Simulation summary

We ran SevenNet-0 (machine-learned potential) on Al3Y2LaO9 [P-3m1, No. 164] and found that its Γ-point frequency of the computational cell's topmost phonon branch is 813.6 1/cm.
We ran DFT (PBE) on Si2CGe [P3m1, No. 156] and found that its lattice parameter a is 3.479 Å and its c lattice constant is 11.82 Å.
When a neutral silicon-on-germanium antisite (Si_Ge) in Ge3Si3N8 [R3, No. 146] (supercell of 28 atoms) is calculated with DFT (PBEsol), the average nearest-neighbor outward relaxation at the defect site is -0.087 Å and the largest displacement magnitude among host-lattice atoms is 0.093 Å.
When SiGe2S6 [C2, No. 5] is calculated with PET-OMAD-S+D3(BJ) (machine-learned potential), the VRH shear modulus G is 23.06 GPa, the Hill-averaged Young's modulus is 57.05 GPa, the Γ-point frequency of the computational cell's topmost phonon branch is 526.9 1/cm, the energy relative to the composition-weighted average of SiS2 and GeS2 in their P3221 forms is -1.022 meV per atom, the VRH Poisson's ratio is 0.237 and the polycrystalline longitudinal sound velocity is 4.538 km/s.
We ran RPBE+D3 on an ultrathin sheet of Bi2Sb2SeS2Te3 and found that its conduction band minimum below the vacuum level is 4.6 eV.
We ran DFT (PBEsol) on Si substituting for C in a sheet of C (1 in 32) (remark: doubtful) and found that its substitutional energy is 4.0 eV.
We ran DFT-LDA on a neutral H interstitial in Ga2TeSe [P-6m2] (32-atom cell, from the pure elements) (remark: doubtful: it includes the strain energy of another functional's geometry) and found that its energy of formation is 1.1 eV.
We ran DFT-LDA on a film, in (11-20) orientation, of NaYF4 (sodium yttrium fluoride) (slab thickness ca. 8 Å, Miller indices {110} in the underlying cubic lattice, Sb substitution at the outermost Y positions) and found that its average nearest-neighbour interatomic distance is 2.138 Å, its thickness between the outermost atoms is 5.873 Å and its substituent–host NN distance in the slab is 2.070 Å.
When In3PAs2 [Imm2] is calculated with DFT-LDA (remark: doubtful), the VRH shear modulus G is 27.88 GPa, the Hill-averaged Young's modulus is 73.08 GPa, the VRH Poisson's ratio is 0.310, the empirically estimated Vickers hardness is 4.210 GPa, the polycrystalline longitudinal sound velocity is 4.284 km/s and the isotropic aggregate VS is 2.246 km/s.
We ran DFT (PBEsol) on Ga3AlP3As [Amm2, No. 38] and found that its average distance from Al to its 4 nearest neighbors is 2.382 Å.
When SiS2 (orthorhombic, Ibam) is measured, the density is 2.02 g/cm³. We ran r2SCAN+D3(BJ) on SiS2 (silicon disulfide) [P42/nmc, No. 137] and found that its lattice parameter a is 3.355 Å, its c lattice constant is 11.03 Å, its theoretical density is 2.466 g/cc, its average nearest-neighbour interatomic distance is 2.145 Å and its mean interlayer spacing ⟨d⟩ is 5.515 Å.
When Ga3Al5In2Sb10 [Pm, No. 6] is calculated with DFT (PBEsol), the enthalpy of formation is -0.1 eV per atom.
We ran revPBE on a neutral nitrogen vacancy defect (v_N) (next to 1 Ge and 2 Si) in GeSi5N8 [I-4, No. 82] (28-atom supercell, elemental reference states) (remark: doubtful: it includes the strain energy of another functional's geometry) and found that its energy of formation is 3.7 eV.
When the (100) facet of ZrTiO4 (zirconium titanate) [Pmn21, No. 31] (slab thickness = 5.8 Å) is calculated with hybrid DFT (HSE06), the conduction band minimum below the vacuum level is 2.8 eV.
When the (100) facet of Al3Co2 [C2/m, No. 12] (slab thickness = 3.7 Å) is calculated with DFT (r2SCAN), the electron work function is 4.0 eV.
When the neutral oxygen interstitial (O_i) in SnTaS2 [P63/mmc, No. 194] (32-atom supercell, elemental reference states) is calculated with DFT (PBE), the energy of formation is -1.7 eV.
When a manganese dopant on a titanium site (Mn_Ti) in SiTiN2 [R-3m, No. 166] (on 1 of 7 sublattice sites) is calculated with DFT (PBE), the average DOS within approximately ±0.4 eV of the Fermi level is 0.252 states/eV per atom, the spin polarization around the Fermi energy is 9.13 %, the total spin moment ms of the cell is 3.146 Bohr magnetons and the largest on-site spin moment is 3.447 Bohr magnetons.
We ran optB86b-vdW on the (11-20) facet of SnSiGe2 [R3m, No. 160] (slab thickness 8.4 Å, H-passivated) and found that its conduction band minimum below the vacuum level is 3.8 eV.
When Cu4Pt [R-3m, No. 166] is calculated with DFT (PBEsol), the lowest optical phonon frequency at Γ (imaginary shown as negative) is 59.10 1/cm.
Experimentally, CuCrS2 (R3m) has a = 3.48, c = 18.689 Å (layered rhombohedral, ordered, hexagonal setting, powder X-ray diffraction). When CuCrS2 (copper chromium disulfide) [R3m, No. 160] is calculated with DFT (PBEsol), the lattice parameter a is 3.462 Å, the c lattice constant is 18.12 Å, the theoretical density is 4.756 g/cc, the average nearest-neighbour interatomic distance is 2.259 Å and the min. internuclear distance is 2.179 Å.
When AlGaInAs3 [P3m1, No. 156] is calculated with r2SCAN+rVV10, the calculated energy band gap is 0.6 eV.
We ran PET-OMat-S (machine-learned potential) on the (010) facet of NiPdCoFe3 [Cm, No. 8] (slab thickness = 3.6 Å) and found that its surface energy γ is 2.2 J/m^2.
When In2AsP [P-4m2, No. 115] is calculated with DFT (r2SCAN), the volume is 27 Å³/atom.
We ran DFT (r2SCAN) on the (11-20) surface of InGa2PAs2 [P3m1] (6.1 Å film) (remark: doubtful: it includes the strain energy of another functional's geometry) and found that its surface energy γ is 0.7 J/m^2.